First-principles data

calcium carbodiimide (CaCN2) (space group R-3m, rhombohedral) by PET-MAD-S 1.6 (machine-learned potential) → average volume per atom 14.7 A^3/atom; vs observed: volume = 14.54 Å³/atom (diffraction)
AlB2-type molybdenum diboride by r2SCAN meta-GGA → average volume per atom 8.7 A^3/atom; vs observed: volume = 8.27 Å³/atom (diffraction)
zinc blende ZnSe, +1% biaxial strain in the (001) plane by DFT (PBEsol) → average volume per atom 22.5 A^3/atom; vs observed: unstrained ZnSe (F-43m): volume = 22.76 Å³/atom (diffraction)
TiMoCu2 intermetallic (space group P4mm, tetragonal) by optB88-vdW → average volume per atom 14.1 A^3/atom
fluorite-type SrCl2 (space group Fm-3m), +1% biaxial strain in the (110) plane by PET-MAD-S 1.6 (machine-learned potential) → average volume per atom 28.7 A^3/atom; vs observed: unstrained SrCl2 (Fm-3m): volume = 28.23 Å³/atom (diffraction)
NaZnAs (sodium zinc arsenide) (space group P4/nmm, tetragonal), -0.75% biaxial strain in the (001) plane by PET-MAD-S 1.6+D3(BJ) (machine-learned potential) → average volume per atom 19.2 A^3/atom
PbSnS2 (lead tin sulfide) (space group R-3m, rhombohedral) by PET-OMAD-S (machine-learned potential) → average volume per atom 24.6 A^3/atom
Ti2CGe MAX phase (space group P6_3/mmc, hexagonal), +0.75% uniaxial strain along [0001] by MACE-MPA-0 (machine-learned potential) → average volume per atom 13.4 A^3/atom
SnSi3 (space group P-4m2), -0.75% biaxial strain in the (001) plane by DFT (PBEsol) → average volume per atom 23.0 A^3/atom
ordered In0.5Ga0.5N (space group R-3m, rhombohedral), -2% biaxial strain in the (0001) plane by PET-OMat-S (machine-learned potential) → average volume per atom 11.1 A^3/atom
thortveitite-type indium pyrosilicate by DFT (PBEsol) → average volume per atom 12.1 A^3/atom; vs observed: volume = 11.89 Å³/atom (300 K, diffraction)
half-Heusler LiZnAs (space group F-43m) by PET-OMAD-S (machine-learned potential) → average volume per atom 16.9 A^3/atom
Cr3Si-type Nb3Sb, -1.2% uniaxial strain along [001] by DFT (PBE) → average volume per atom 18.6 A^3/atom; vs observed: unstrained Nb3Sb (Pm-3n): volume = 18.24 Å³/atom (diffraction)
cubic lithium iodide by DFT (PBEsol) → average volume per atom 25.7 A^3/atom; vs observed: volume = 27.00 Å³/atom (diffraction)
wurtzite boron monophosphide, -1% biaxial strain in the (0001) plane by PET-OMAD-S (machine-learned potential) → average volume per atom 11.4 A^3/atom; vs observed: unstrained BP (F-43m): volume = 11.77 Å³/atom (diffraction)
ZrVC2 (space group P4/mmm) by PET-OMAD-S (machine-learned potential) → average volume per atom 10.8 A^3/atom
LaPb3 intermetallic (space group Pm-3m, cubic) by DFT (PBEsol) → average volume per atom 29.1 A^3/atom; vs observed: volume = 30.16 Å³/atom (diffraction)
Heusler Pd2LiGe, -2% uniaxial strain along [001] by DFT (PBE) → average volume per atom 14.1 A^3/atom
B20 PtAl (space group P213) by PET-OMAD-S (machine-learned potential) → average volume per atom 14.4 A^3/atom
ordered Al0.25In0.75 (space group Pm-3m, cubic) by DFT (PBEsol) → average volume per atom 23.5 A^3/atom
SrPb3 intermetallic (space group Pm-3m, cubic) by SevenNet-0 (machine-learned potential) → average volume per atom 32.0 A^3/atom; vs observed: SrPb3 (P4/mmm): volume = 30.84 Å³/atom (diffraction)
3C-carborundum (space group F-43m, cubic), +2% biaxial strain in the (110) plane by revPBE+D3 → average volume per atom 10.9 A^3/atom; vs observed: unstrained SiC (F-43m): volume = 10.35 Å³/atom (diffraction)
calcium dichloride (CaCl2) (space group Fm-3m, cubic) by DFT (PBEsol) → average volume per atom 24.3 A^3/atom; vs observed: CaCl2 (Pnnm): volume = 28.09 Å³/atom (diffraction)
V3NbN4 (vanadium niobium nitride) (space group Pm-3m, cubic) by DFT (PBEsol) → average volume per atom 9.1 A^3/atom
MgLu (space group R-3m) by PET-OMAD-S (machine-learned potential) → average volume per atom 24.6 A^3/atom; vs observed: MgLu (Pm-3m): volume = 25.33 Å³/atom (diffraction)
fluorite-type lanthanum dihydride by DFT (PBEsol) → average volume per atom 14.6 A^3/atom; vs observed: volume = 15.00 Å³/atom (diffraction)
rock salt magnesium selenide (space group Fm-3m, cubic) by DFT (PBEsol) → average volume per atom 20.2 A^3/atom
α-aluminum trihydride by revPBE+D3(BJ) → average volume per atom 7.6 A^3/atom; vs observed: AlH3 (Pnnm): volume = 9.52 Å³/atom (293 K, diffraction)
Cd2SSe (space group P-4m2), +2% uniaxial strain along [001] by AM05 → average volume per atom 26.7 A^3/atom
CaMg2As2 (calcium magnesium arsenide) (space group P-3m1, trigonal) by PET-OMAD-S (machine-learned potential) → average volume per atom 22.9 A^3/atom; vs observed: volume = 23.26 Å³/atom (diffraction)
IrCu intermetallic (space group P4/mmm, tetragonal) by DFT (PBE) → average volume per atom 13.5 A^3/atom
AlBN2 (space group R3m, rhombohedral), +0.8% biaxial strain in the (0001) plane by optB88-vdW → average volume per atom 8.4 A^3/atom